Calculated properties

When the (001) surface of tetragonal LaC2 in I4/mmm (6.6 Å film) is calculated with DFT (PBE), the workfunction is 3.98 eV. When a (0001)-cut slab of silver (~10 Å thick, outermost Ag replaced by Al) is calculated with RPBE+D3+SOC, the workfunction is 4.03 eV. When the (110) L10 CoPt surface in P4/mmm (9.4 Å slab) is calculated with DFT (PBE), the workfunction is 4.93 eV. We ran DFT (PBEsol) on the (001) alpha-iron surface (7.1 Å slab) and found that its workfunction is 3.42 eV. Experimentally, the (001) surface of Fe (Im-3m) has a work function of 4.67 eV ((001) face). We ran DFT (PBE) on a (101̄0) slab of tantalum vanadium carbide (Ta₂VC₃) in P3̄m1 (5.4 Å slab) and found that its workfunction is 4.21 eV. When the (001) surface of FeB-type MnB in Pnma (4.1 Å film) is calculated with DFT (PBE) (remark: doubtful), the workfunction is 4.71 eV. We ran optB86b-vdW on a (001) slab of ruthenium silicide (Ru₂Si) in Pnma (3.7 Å slab) and found that its workfunction is 4.67 eV. We ran DFT (PBEsol) on the (001) C49 titanium disilicide surface in Cmcm (10.7 Å slab) and found that its workfunction is 4.47 eV. When TiSi2 (Fddd) is measured, the work function is 3.95 eV. When the (100) LaSbTe surface in P4/nmm (10.9 Å slab) is calculated with DFT (PBE), the workfunction is 4.28 eV. When the (010) Hf₃ZrCN surface in Amm2 (11.3 Å slab) is calculated with DFT (PBEsol), the workfunction is 3.46 eV. When the (0001) dhcp cobalt surface in P6₃/mmc (9.9 Å slab) is calculated with DFT (PBEsol), the workfunction is 5.22 eV. When Co (hcp, P63/mmc) is measured, the work function is 5.1 eV ((0001) face, 300 K, photoemission). We ran DFT (PBE) on the (100) indium bismuthide surface in P4/nmm (9.8 Å slab) and found that its workfunction is 3.93 eV. When a (110)-cut slab of molybdenum cobalt silicide (MoCoSi) (≈8-Å-thick layer with the outermost Co substituted by Ti, indices in the ordered crystal's lattice basis) is calculated with DFT (PBE), the workfunction is 3.83 eV. When the (112̄0) EuGe2-type calcium disilicide surface in P3̄m1 (11.6 Å slab) is calculated with DFT (PBEsol), the workfunction is 3.99 eV. When a (101) film of RuNiSi4 (about 13 Å thick ({111} on the underlying cubic axes), with Ge for the outermost Si) is calculated with DFT-LDA, the workfunction is 4.62 eV. We ran PBEsol+D3 on the Cl_S defect in a sheet of tin disulfide (1 of 24 replaced) and found that its workfunction is 5.36 eV.